AgFeV2O7 (P-1): theory against experiment

### Volume
| source | value | notes |
|---|---|---|
| experiment | 12.93 Å³/atom | 293 K, diffraction |
| r²SCAN | 12.82 Å³/atom | calculated |
| r2SCAN+U | 12.89 Å³/atom | calculated |